DFT results

gallium arsenide (GaAs) by GGA-PBEsol => volume per atom 22.7 Å³/atom; vs measured: volume 22.59 Å³/atom (diffraction)
ordered MnSe0.5Te0.5 (P4mm) by rev-vdW-DF2 => length of lattice vector a 3.629 angstrom, c lattice constant 6.096 angstrom, crystallographic density D_x 6.547 g/cc, average nearest-neighbor distance 2.423 angstrom
Cd6S5Se (P-4m2) by Stillinger-Weber (force field) => elastic stiffness constant C44 44.45 GPa, Poisson's ratio (Hill) 0.229, aggregate compressional wave velocity V_P 4.744 km/s, isotropic aggregate V_S 2.814 km/s, Debye temperature from elastic wave velocities 316.1 K
ordered Si0.5Ge0.5C (P-6m2), -1.5% biaxial strain parallel to (10-10) by GFN1-xTB (tight binding) => volume per atom 17.8 Å³/atom
rutile-type CoF2 by PBE+U (remark: not the ground state) => magnetic moment 1.00 μB/atom
Fe3CoPtNi (P4mm) by MACE-MPA-0 (machine-learned potential) => wavenumber of the lowest-lying optical phonon at the Brillouin zone centre (negative if imaginary) 78.21 cm^-1
Be3CdS2Se2 (P3m1) by GGA-PBEsol => hole effective mass (harmonic mean over directions) 0.642 m_0
AlNb6SiC4 (P-6m2) by GGA-PBEsol => compression modulus 229 GPa